formula  space group  system  functional  remark  result  experiment
Y4N3F3  P2/m  -  PBE  -  formation energy from the elements -2.38 eV atom⁻¹  -
Na₂CoPbO₄  C2/m, no. 12  -  PET-OMat-S (machine-learned potential)  without LO-TO splitting  highest optical phonon frequency at Γ 490 cm⁻¹  -
quartz (silicon(IV) oxide)  P3₂21, no. 154  under biaxial strain of +1% in the (0001) plane  non-SCC DFTB (tight binding)  -  volume per atom 12.5 Å³/atom  unstrained SiO2 (P3221): volume 12.58 Å³/atom (298 K, diffraction)
Cd3P2  Pn-3m  -  PBEsol  -  DOS near EF (about ±0.2 eV) 0.115 states/eV per atom  -